{"compound": "C12 Li1 Na1", "space_group": "P-6m2, No. 187", "system": "spin-orbit: if heavy", "method": "linear response in r²SCAN", "λ_e-ph": 0.37}
{"compound": "Mg6 O7 V1", "space_group": "R-3, No. 148", "method": "r²SCAN+U", "K_0 [GPa]": 169}
{"compound": "Au1 Sb1 Sr2", "space_group": "Fm-3m, No. 225", "system": "temperature: 300, bands: hse06, carriers: electrons, doping: 19", "method": "phonons at Γ and the response to a field (r²SCAN+rVV10)", "total (electronic + ionic) dielectric constant passed to AMSET": 29.1, "effective polar-mode energy E_po [meV]": 17}
{"compound": "O2 Ta1", "space_group": "C2/m, No. 12", "method": "r²SCAN+rVV10", "K_0 [GPa]": 248}
{"compound": "Al2 B2 Ge1 O12 Sr2 Ti1", "space_group": "P-3, No. 147", "system": "temperature: 300", "method": "DFT-HSE06", "HSE06 BTE lattice thermal conductivity κ_L in the best-conducting direction at 300 K [W/mK]": 7.63, "κ_L,avg (300 K, isotopically pure, BTE, HSE06) [W/mK]": 6.07, "τ_4ph⁻¹/τ_tot⁻¹ for heat-carrying phonons at T = 300 K (HSE06, Boltzmann equation) [%]": 8.0, "Λ_50 at 300 K (phonon BTE, HSE06) [nm]": 16.9, "a-axis lattice thermal conductivity at 300 K (BTE, HSE06) [W/mK]": 7.63, "lattice thermal conductivity κ_b at 300 K from HSE06 BTE calculations [W/mK]": 7.63}
{"compound": "As1 Ni15 Zn4", "space_group": "P4/mmm, No. 123", "system": "(100) slab", "method": "DFT-r2SCAN", "γ_surf [J/m2]": 2.11}
{"compound": "CrVO2ClF", "space_group": "I4/m", "method": "r²SCAN+U", "total magnetic moment per atom [Bohr magnetons per atom]": 0.00}
{"compound": "Er2 Ga1 Hg3", "space_group": "P3m1, No. 156", "system": "(01-12) slab", "method": "DFT-r2SCAN", "γ_surf [J/m2]": 1.00}
{"compound": "Ag3TaTe4", "space_group": "P-43m", "system": "temperature: 300", "method": "DFT-HSE06", "phonon thermal conductivity along c at 300 K from Boltzmann transport calculations with the HSE06 hybrid functional [W/mK]": 2.12}
{"compound": "Pt2 S6 Sn1", "space_group": "P-3m1, No. 164", "method": "r²SCAN+rVV10", "formation energy from the elements [eV per atom]": -0.46}
{"compound": "Al1 In3 P4 Te4 Zn4", "space_group": "R3m, No. 160", "system": "(10-14) slab, another cut", "method": "DFT-r2SCAN", "γ_surf [J/m2]": 0.52}
{"compound": "beta-BiNbO4", "method": "DFT-r2SCAN", "volume [Å³ per atom]": 13.8, "measured": "volume = 13.55 Å³/atom (diffraction)"}
{"compound": "CsAu2", "space_group": "Immm", "system": "(001) surface", "method": "r²SCAN+rVV10", "work function [eV]": 3.32}
{"compound": "Be4 Co1 Cu1 O6", "space_group": "P-3m1, No. 164", "system": "temperature: 300, grain: 1000", "method": "r²SCAN+U", "lattice thermal conductivity along the c axis at 300 K (BTE, r2SCAN+U) [W/mK]": 43.45}
{"compound": "Cu1 Fe1", "space_group": "P4/mmm, No. 123", "method": "OFR2", "total magnetic moment per atom [Bohr magnetons per atom]": 1.36, "measured": "Cu1 Fe1 (alloy, Fm-3m): saturation moment per atom = 1.162 μB (0 K, saturation magnetization)"}
{"compound": "B2 Cr1", "space_group": "R-3m, No. 166", "system": "(10-14) slab", "method": "DFT-r2SCAN", "work function [eV]": 4.76, "measured": "B2 Cr1 (P6/mmm): work function = 3.18 eV"}